First-principles data

With r2SCAN, we obtain for AsI3 in R-3 a ΔH_f of -0.21 eV per atom. When it is measured, the formation enthalpy is -58 kJ/mol (298 K).
Calculations on layered LiCoO2 with PBE yield a ΔH_f of -1.49 eV per atom. As measured, it has a formation enthalpy of -679.6 kJ/mol, or -1.761 eV/atom (powder, 300 K).
With LAK, we obtain for pyrite-type MnSe2 in Pa-3 a ΔH_f of -0.65 eV per atom. Experimentally, it has a formation enthalpy of -180.5 kJ/mol, or -0.6236 eV/atom (single crystal, 298.15 K, recalculated from 630-760 K with estimated heat capacity, emf).
Calculations on eulytite (Bi4Si3O12) with SCAN yield a ΔH_f of -2.10 eV per atom.
Calculations on cubic Laves phase LuAl2 with r2SCAN yield a ΔH_f of -0.54 eV per atom.
With rVV10, we obtain for wurtzite MgTe a ΔH_f of -0.86 eV per atom. In the lab, it shows a formation enthalpy of -209.2 kJ/mol, or -1.084 eV/atom (wurtzite, 298 K).
Calculations on half-Heusler MnNiSb in F-43m with optB86b-vdW yield a ΔH_f of -0.17 eV per atom.
Calculations on Cs2CdGe3S8 in P212121 with vdW-DF2 yield a ΔH_f of -0.76 eV per atom.
Calculations on K2AgIn3Se6 in C2/c with PBE yield a ΔH_f of -0.76 eV per atom.
With revPBE, we obtain for wakefieldite (YVO4) a ΔH_f of -2.91 eV per atom.
With PBE, we obtain for MoSi2-type OsAl2 a ΔH_f of -0.54 eV per atom.
Calculations on B1 PbSe with vdW-DF2 yield a ΔH_f of -0.64 eV per atom. In the lab, it shows a formation enthalpy of -100 kJ/mol (clausthalite, 298.15 K).
Calculations on CsCl-type TlI in Pm-3m with AM05 yield a ΔH_f of -0.56 eV per atom. Experimentally, TlI (Cmcm) has a formation enthalpy of -123.8 kJ/mol (298 K).
Calculations on CsCl-type NH4Cl in P-43m with vdW-DF2 yield a ΔH_f of -0.55 eV per atom. Measurements on NH4Cl (β) find a formation enthalpy of -315.39 kJ/mol (298 K).
Calculations on Cr7C3 in Pnma with optB86b-vdW yield a ΔH_f of -0.16 eV per atom. Experimentally, it has a formation enthalpy of -149.2 kJ/mol (298 K, adiabatic oxygen combustion calorimetry).
With r²SCANh, we obtain for Zr2Ag in I4/mmm a ΔH_f of -0.10 eV per atom.
With revPBE, we obtain for PtTe in R-3m a ΔH_f of -0.33 eV per atom.
With RPBE, we obtain for BeAlSiO4(OH) in P21/c a ΔH_f of -2.38 eV per atom. Experimentally, BeAlSiO4(OH) (P21/c) has a formation enthalpy of -2533 kJ/mol, or -2.9169 eV/atom (euclase, 298 K).
Calculations on half-Heusler HfPdSn in F-43m with PBE0 yield a ΔH_f of -0.89 eV per atom.
Calculations on monoclinic CuF2 with MACE-MPA-0 (a learned potential that was trained on PBE), at its own relaxed structure and not DFT's yield a ΔH_f of -1.48 eV per atom. Measurements on it find a formation enthalpy of -542.7 kJ/mol (298 K).
With HSE06+D3, we obtain for ZrSi2 in Cmcm a ΔH_f of -0.83 eV per atom. Measurements on it find a formation enthalpy of -159 kJ/mol, or -0.549 eV/atom (C49, 298 K).
With HSE06, we obtain for Cs2Ag2TiS4 in P42/mcm a ΔH_f of -1.14 eV per atom.
Calculations on GdVO4 in I41/amd with PBE yield a ΔH_f of -3.02 eV per atom.
With HSE06, we obtain for Re2Al in I4/mmm a ΔH_f of -0.34 eV per atom.